DFT results

As measured, RbYbSe2 (R-3m) has a = 4.137, c = 23.643 Å (single crystal, 200 K, single-crystal X-ray diffraction).
Q: What does HSE06 give for RbYbSe$_2$ (R$\bar{3}$m) (remark: doubtful: two programs disagree under PBEsol)?
A: The unit-cell edge length a is 4.150 Å, the mean nearest-neighbour distance is 2.986 Å, the smallest first-neighbour distance of selenium is 2.840 Å and the maximum first-shell Se–neighbour separation r$_{max}$ is 2.840 Å.

Q: What does r²SCAN give for BaRuN$_3$ (Pmc2$_1$)?
A: The unit-cell edge length a is 4.042 Å, the b-axis length is 7.480 Å, the lattice constant c is 6.042 Å, the volumetric mass density is 5.098 g cm⁻³, the mean nearest-neighbour distance is 1.772 Å and the closest interatomic contact involving ruthenium is 1.824 Å.

Task: estimate the r2SCAN+D3(BJ) result for VOBr$_2$ (Immm) (spin polarisation off).
Answer: unit-cell edge length a 3.587 Å, b-axis length 3.430 Å, lattice constant c 13.08 Å, volumetric mass density 4.679 g cm⁻³ and mean nearest-neighbour distance 2.154 Å

Q: What does r²SCAN give for Ta$_2$Nb$_4$As$_3$P$_3$ (Cm)?
A: The unit-cell edge length a is 12.08 Å, the b-axis length is 3.413 Å, the lattice constant c is 10.11 Å, the volumetric mass density is 8.717 g cm⁻³, the mean nearest-neighbour distance is 2.556 Å and the interaxial angle β in the conventional cell is 106.2 °.

Task: estimate the r²SCAN result for Zr$_3$Se (Cmcm).
Answer: unit-cell edge length a 3.693 Å, b-axis length 10.31 Å, lattice constant c 8.745 Å, volumetric mass density 7.032 g cm⁻³, mean nearest-neighbour distance 2.792 Å and smallest first-neighbour distance of selenium 2.762 Å

Q: What does PBEsol give for CaMn2C2 (Fddd) (spins ferromagnetic)?
A: The unit-cell edge length a is 6.041 Å, the b-axis length is 8.360 Å, the lattice constant c is 8.956 Å, the volumetric mass density is 5.110 g cm⁻³ and the mean nearest-neighbour distance is 2.042 Å.

Q: What does HSE06 give for In$_4$AlN$_5$ (Cm)?
A: The unit-cell edge length a is 11.40 Å, the b-axis length is 3.425 Å, the lattice constant c is 8.429 Å, the volumetric mass density is 6.450 g cm⁻³, the mean nearest-neighbour distance is 2.049 Å and the interaxial angle β in the conventional cell is 119.5 °.

Q: What does r²SCAN give for In$_2$AgAu$_3$Sn$_3$ (P3m1)?
A: The unit-cell edge length a is 4.667 Å, the lattice constant c is 11.26 Å, the volumetric mass density is 10.04 g cm⁻³, the mean nearest-neighbour distance is 2.805 Å, the smallest first-neighbour distance of indium is 2.762 Å and the maximum first-shell In–neighbour separation r$_{max}$ is 2.920 Å.

Q: What does r²SCAN give for Au$_3$Ni$_4$In$_2$ (C2/m) (+2% biaxial strain parallel to (001))?
A: The unit-cell edge length a is 8.187 Å, the b-axis length is 4.185 Å, the lattice constant c is 8.064 Å, the volumetric mass density is 12.89 g cm⁻³, the mean nearest-neighbour distance is 2.632 Å and the smallest first-neighbour distance of indium is 2.596 Å.

Q: What does r²SCAN give for Pt$_2$Pd$_8$MgInGe$_2$ (I4/mmm) (+3.6% biaxial strain parallel to (001))?
A: The unit-cell edge length a is 5.861 Å, the lattice constant c is 13.37 Å, the volumetric mass density is 11.04 g cm⁻³, the mean nearest-neighbour distance is 2.605 Å, the smallest first-neighbour distance of indium is 2.822 Å and the maximum first-shell In–neighbour separation r$_{max}$ is 2.930 Å.

Task: estimate the r²SCAN result for Co3Al2 (R-3m) (-0.8% uniaxial strain along [0001]).
Answer: unit-cell edge length a 4.945 Å, lattice constant c 18.03 Å, volumetric mass density 6.021 g cm⁻³, mean nearest-neighbour distance 2.452 Å, smallest first-neighbour distance of aluminum 2.445 Å and maximum first-shell Al–neighbour separation r$_{max}$ 2.599 Å

Task: estimate the r²SCAN result for Ru$_4$PtGa$_5$ (P4/mmm).
Answer: unit-cell edge length a 3.027 Å, lattice constant c 14.95 Å, volumetric mass density 11.49 g cm⁻³ and mean nearest-neighbour distance 2.583 Å

Q: What does r²SCAN give for Lu$_2$Mo$_2$C$_3$ (C2/m) (-0.75% biaxial strain parallel to (001))?
A: The unit-cell edge length a is 11.14 Å, the b-axis length is 3.310 Å, the lattice constant c is 5.614 Å, the volumetric mass density is 9.812 g cm⁻³, the mean nearest-neighbour distance is 2.134 Å and the smallest first-neighbour distance of lutetium is 2.348 Å.

Q: What does r²SCAN give for V5Mo3 (P4/mmm) (-1.2% uniaxial strain along [001])?
A: The unit-cell edge length a is 3.060 Å, the lattice constant c is 11.97 Å, the volumetric mass density is 8.035 g cm⁻³, the mean nearest-neighbour distance is 2.624 Å, the smallest first-neighbour distance of molybdenum is 2.617 Å and the maximum first-shell Mo–neighbour separation r$_{max}$ is 2.647 Å.

Q: What does HSE06 give for Ba3IrO6 (C2/m) (-1.2% biaxial strain in the (010) plane)?
A: The unit-cell edge length a is 10.34 Å, the b-axis length is 6.154 Å, the lattice constant c is 6.222 Å, the volumetric mass density is 7.024 g cm⁻³, the mean nearest-neighbour distance is 2.145 Å and the smallest first-neighbour distance of iridium is 1.923 Å.

Task: estimate the r²SCAN result for Co5PtAl6 (Cmmm).
Answer: unit-cell edge length a 4.061 Å, b-axis length 12.18 Å, lattice constant c 5.777 Å, volumetric mass density 7.572 g cm⁻³ and mean nearest-neighbour distance 2.447 Å

In the lab, IrF3 (R-3c) shows a = 4.93, c = 13.83 Å (VF3 type).
Task: estimate the PBEsol result for IrF$_3$ (R$\bar{3}$c).
Answer: unit-cell edge length a 4.939 Å, lattice constant c 13.74 Å, volumetric mass density 8.556 g cm⁻³ and mean nearest-neighbour distance 2.007 Å

Task: estimate the HSE06+D3 result for Hf$_3$PtS$_2$Se$_6$ (P2/m).
Answer: unit-cell edge length a 6.300 Å, b-axis length 3.681 Å, lattice constant c 12.38 Å, volumetric mass density 7.340 g cm⁻³, mean nearest-neighbour distance 2.562 Å and interaxial angle β in the conventional cell 90.91 °

Task: estimate the r²SCAN result for Zr$_4$TaN$_4$ (I4/m) (+3% biaxial strain parallel to (001)).
Answer: unit-cell edge length a 7.303 Å, lattice constant c 4.573 Å, volumetric mass density 8.195 g cm⁻³, mean nearest-neighbour distance 2.274 Å, smallest first-neighbour distance of tantalum 2.267 Å and maximum first-shell Ta–neighbour separation r$_{max}$ 2.267 Å

Task: estimate the HSE06 result for BaOsF$_6$ (R$\bar{3}$m) (10 GPa).
Answer: unit-cell edge length a 7.257 Å, lattice constant c 6.963 Å, volumetric mass density 6.926 g cm⁻³, mean nearest-neighbour distance 2.012 Å, smallest first-neighbour distance of barium 2.657 Å and maximum first-shell Ba–neighbour separation r$_{max}$ 2.786 Å

Task: estimate the PBEsol result for HCoOCl (P6$_3$mc) (parallel spin alignment) (remark: doubtful).
Answer: unit-cell edge length a 3.277 Å and lattice constant c 10.28 Å

Q: What does r2SCAN+D3(BJ) give for TaTi$_2$Se$_6$ (C2/m)?
A: The unit-cell edge length a is 16.18 Å, the b-axis length is 3.519 Å, the lattice constant c is 7.479 Å, the volumetric mass density is 6.161 g cm⁻³, the mean nearest-neighbour distance is 2.551 Å and the interaxial angle β in the conventional cell is 108.1 °.

Q: What does r²SCAN give for Cd4Te3Se (P-43m)?
A: The unit-cell edge length a is 6.453 Å, the volumetric mass density is 5.631 g cm⁻³, the mean nearest-neighbour distance is 2.746 Å, the smallest first-neighbour distance of selenium is 2.696 Å and the maximum first-shell Se–neighbour separation r$_{max}$ is 2.696 Å.

Measurements on Fe2O3 (R-3c) find a = 5.04, c = 13.76 Å (hematite) and a density of 5.24 g/cm³ (α, mineral).
Task: estimate the r²SCAN result for α-Fe$_2$O$_3$.
Answer: unit-cell edge length a 5.093 Å, lattice constant c 13.77 Å, volumetric mass density 5.143 g cm⁻³, mean nearest-neighbour distance 1.966 Å, smallest first-neighbour distance of oxygen 1.966 Å and maximum first-shell O–neighbour separation r$_{max}$ 2.124 Å

Task: estimate the r²SCAN result for Y$_3$ScGeBiTe$_2$ (Pm).
Answer: unit-cell edge length a 7.457 Å, b-axis length 4.286 Å, lattice constant c 7.457 Å, volumetric mass density 6.246 g cm⁻³, mean nearest-neighbour distance 2.933 Å and interaxial angle β in the conventional cell 108.8 °

Q: What does HSE06 give for CsLiCdSe$_2$ (C2)?
A: The unit-cell edge length a is 6.238 Å, the b-axis length is 6.237 Å, the lattice constant c is 8.087 Å, the volumetric mass density is 4.691 g cm⁻³ and the mean nearest-neighbour distance is 2.902 Å.

When TaNi3 (Pmmn) is measured, a = 4.24, b = 5.1, c = 4.52 Å (diffraction, on the paper's own axes).
Task: estimate the r²SCAN result for delta-TaNi$_3$ (uniaxially strained by -2% along [100]).
Answer: unit-cell edge length a 4.127 Å, b-axis length 5.084 Å, lattice constant c 4.544 Å, volumetric mass density 12.44 g cm⁻³, mean nearest-neighbour distance 2.515 Å and smallest first-neighbour distance of nickel 2.505 Å

Q: What does HSE06+D3 give for C$_4$H$_6$N$_4$O$_3$Se$_2$ (P$\bar{1}$) (3 GPa)?
A: The unit-cell edge length a is 5.223 Å, the b-axis length is 8.581 Å, the lattice constant c is 9.046 Å, the volumetric mass density is 2.772 g cm⁻³, the mean nearest-neighbour distance is 1.256 Å and the smallest first-neighbour distance of oxygen is 1.236 Å.

Q: What does PBEsol give for RbTlIn$_2$ICl$_3$ (Pm)?
A: The unit-cell edge length a is 8.067 Å, the b-axis length is 4.540 Å, the lattice constant c is 8.101 Å, the volumetric mass density is 4.451 g cm⁻³, the mean nearest-neighbour distance is 3.015 Å and the interaxial angle β in the conventional cell is 108.8 °.

Task: estimate the r²SCAN result for Zr$_5$WZn$_2$ (I4/mmm) (-2% biaxial strain parallel to (110)).
Answer: unit-cell edge length a 4.919 Å, lattice constant c 12.86 Å, volumetric mass density 8.237 g cm⁻³, mean nearest-neighbour distance 2.926 Å, smallest first-neighbour distance of zinc 2.917 Å and maximum first-shell Zn–neighbour separation r$_{max}$ 3.573 Å

Task: estimate the r²SCAN result for MnCo$_3$ (R$\bar{3}$m).
Answer: unit-cell edge length a 5.030 Å, lattice constant c 19.16 Å, volumetric mass density 8.251 g cm⁻³, mean nearest-neighbour distance 2.515 Å and closest interatomic contact involving cobalt 2.514 Å

Q: What does PBEsol give for CrPt$_4$Au$_3$ (I4/mmm)?
A: The unit-cell edge length a is 3.958 Å, the lattice constant c is 15.77 Å, the volumetric mass density is 19.12 g cm⁻³ and the mean nearest-neighbour distance is 2.748 Å.